[r2SCAN meta-GGA] HfMoSi₂C₄ (P3m1), +1% biaxial strain in the (0001) plane: a = 3.256 Å, c-axis length = 10.90 Å, D_calc = 6.280 g/cc, average nearest-neighbor distance = 1.946 Å, minimum first-shell distance around Si = 1.840 Å, maximum distance from Si to its first-shell neighbors = 1.975 Å
[r2SCAN meta-GGA] Ba2WO5 (Pnma), +2.4% uniaxial strain along [100]: a = 7.600 Å, length of lattice vector b = 5.722 Å, c-axis length = 11.44 Å, D_calc = 7.192 g/cc, average nearest-neighbor distance = 2.095 Å, minimum first-shell distance around W = 1.832 Å; vs experiment: Ba2WO5 (Pnma): a = 7.383, b = 5.714, c = 11.47 Å (single crystal, single-crystal X-ray diffraction, on the paper's own axes)
[r2SCAN+rVV10] V₂MoTe₆ (C2/m): a = 17.27 Å, length of lattice vector b = 3.558 Å, c-axis length = 8.027 Å, D_calc = 7.023 g/cc, average nearest-neighbor distance = 2.626 Å, lattice parameter β (conventional cell) = 112.5 °
[rVV10] Sc₂AsPSe₈ (C2): a = 10.10 Å, length of lattice vector b = 7.853 Å, c-axis length = 7.884 Å, D_calc = 4.400 g/cc, average nearest-neighbor distance = 2.398 Å, lattice parameter β (conventional cell) = 92.11 °
[r2SCAN meta-GGA] Ti₂TaNbCu₈ (C2/m), +1% biaxial strain in the (010) plane: a = 8.570 Å, length of lattice vector b = 5.055 Å, c-axis length = 8.568 Å, D_calc = 9.072 g/cc, average nearest-neighbor distance = 2.488 Å, minimum first-shell distance around Ta = 2.527 Å
[r2SCAN meta-GGA] WAlO4 (C2/m): a = 9.112 Å, length of lattice vector b = 5.720 Å, c-axis length = 4.560 Å, D_calc = 7.686 g/cc, average nearest-neighbor distance = 1.897 Å, lattice parameter β (conventional cell) = 92.32 °; vs experiment: a = 9.069, b = 5.705, c = 4.541 Å (X-ray diffraction, on the paper's own axes), density 7.69 g/cm³ (single crystal)
[r2SCAN meta-GGA] anatase-type ZrO₂: a = 4.015 Å, c-axis length = 10.71 Å, D_calc = 4.741 g/cc, average nearest-neighbor distance = 2.074 Å, minimum first-shell distance around O = 2.074 Å, maximum distance from O to its first-shell neighbors = 2.155 Å; vs experiment: ZrO2 (monoclinic, P21/c): density 5.83 g/cm³ (theoretical (fully dense))
[DFT (PBEsol)] InGaBP₃ (P3m1), -1% uniaxial strain along [0001]: a = 3.735 Å, c-axis length = 9.275 Å, D_calc = 4.271 g/cc, average nearest-neighbor distance = 2.192 Å, minimum first-shell distance around B = 1.931 Å, maximum distance from B to its first-shell neighbors = 1.931 Å
[DFT (PBEsol)] Gd₂Ir₃Ga (R3̄m): a = 5.517 Å, c-axis length = 12.03 Å, D_calc = 15.09 g/cc, average nearest-neighbor distance = 2.694 Å, mean bond length at the Gd site for 16-fold coordination = 3.154 Å
[r2SCAN meta-GGA] PdPtAgGa (I4/mmm), -1% biaxial strain in the (001) plane: a = 4.084 Å, c-axis length = 14.58 Å, D_calc = 13.08 g/cc, average nearest-neighbor distance = 2.656 Å, minimum first-shell distance around Pd = 2.617 Å, maximum distance from Pd to its first-shell neighbors = 3.198 Å
[r2SCAN meta-GGA] Zr₃MoRu₂Si₃ (Amm2): a = 3.500 Å, length of lattice vector b = 11.88 Å, c-axis length = 6.965 Å, D_calc = 7.524 g/cc, average nearest-neighbor distance = 2.580 Å
[r2SCAN meta-GGA] HfTi₂V₆Mn₃ (Immm), -1.2% biaxial strain in the (001) plane: a = 4.156 Å, length of lattice vector b = 8.606 Å, c-axis length = 8.995 Å, D_calc = 7.688 g/cc, average nearest-neighbor distance = 2.491 Å, minimum first-shell distance around Ti = 2.544 Å
[r2SCAN meta-GGA] TiSnO₄ (I4̄m2), +1.5% biaxial strain in the (001) plane: a = 3.919 Å, c-axis length = 10.03 Å, D_calc = 4.974 g/cc, average nearest-neighbor distance = 1.995 Å, minimum first-shell distance around Sn = 2.029 Å, maximum distance from Sn to its first-shell neighbors = 2.099 Å
[r2SCAN meta-GGA] MnP-type NiSi: a = 5.088 Å, length of lattice vector b = 3.365 Å, c-axis length = 5.559 Å, D_calc = 6.056 g/cc, average nearest-neighbor distance = 2.263 Å, minimum first-shell distance around Ni = 2.263 Å; vs experiment: a = 5.173, b = 3.338, c = 5.605 Å (diffraction, on the paper's own axes), density 5.86 g/cm³ (B31 (MnP type))
[r2SCAN meta-GGA] LaTiTaO₆ (P3̄1c): a = 5.216 Å, c-axis length = 10.33 Å, D_calc = 6.325 g/cc, average nearest-neighbor distance = 2.019 Å
[r2SCAN meta-GGA] TiNb₂Ga (P4/mmm): a = 3.888 Å, c-axis length = 4.438 Å, D_calc = 7.510 g/cc, average nearest-neighbor distance = 2.749 Å
[r2SCAN meta-GGA] Ta₄Nb₃ (P6/mmm): a = 5.211 Å, c-axis length = 5.487 Å, D_calc = 12.90 g/cc, average nearest-neighbor distance = 2.712 Å, minimum first-shell distance around Nb = 2.606 Å, maximum distance from Nb to its first-shell neighbors = 2.606 Å
[r2SCAN meta-GGA] Cs2TlVSe4 (I-42m): a = 8.604 Å, c-axis length = 7.785 Å, D_calc = 4.823 g/cc, average nearest-neighbor distance = 2.707 Å, minimum first-shell distance around Tl = 3.091 Å, maximum distance from Tl to its first-shell neighbors = 3.091 Å
[r2SCAN meta-GGA] V3Cu2 (I4/mmm): a = 3.011 Å, c-axis length = 13.84 Å, D_calc = 7.411 g/cc, average nearest-neighbor distance = 2.517 Å
[r2SCAN meta-GGA] VPt₃ (Pm3̄m): a = 3.898 Å, D_calc = 17.84 g/cc, average nearest-neighbor distance = 2.756 Å, minimum first-shell distance around V = 2.756 Å, maximum distance from V to its first-shell neighbors = 2.756 Å; vs experiment: a = 3.87 Å (diffraction)
[r2SCAN+D3(BJ)] VNO₂F₆ (Cmmm), at 4 GPa: a = 6.559 Å, c-axis length = 5.297 Å, D_calc = 3.236 g/cc, average nearest-neighbor distance = 1.574 Å
[r2SCAN meta-GGA] SnSi₂ (P3m1), +1.2% biaxial strain in the (0001) plane: a = 4.165 Å, c-axis length = 10.06 Å, D_calc = 3.843 g/cc, average nearest-neighbor distance = 2.485 Å, minimum first-shell distance around Sn = 2.570 Å, maximum distance from Sn to its first-shell neighbors = 2.611 Å
[r2SCAN+D3(BJ)] HfSn₃SSe₇ (P3m1): a = 3.785 Å, c-axis length = 24.77 Å, D_calc = 6.047 g/cc, average nearest-neighbor distance = 2.678 Å
[HSE06 hybrid DFT] InGa2Al3Sb6 (P3m1), at 1 GPa: a = 4.371 Å, c-axis length = 21.46 Å, D_calc = 4.984 g/cc, average nearest-neighbor distance = 2.661 Å, minimum first-shell distance around Al = 2.645 Å, maximum distance from Al to its first-shell neighbors = 2.669 Å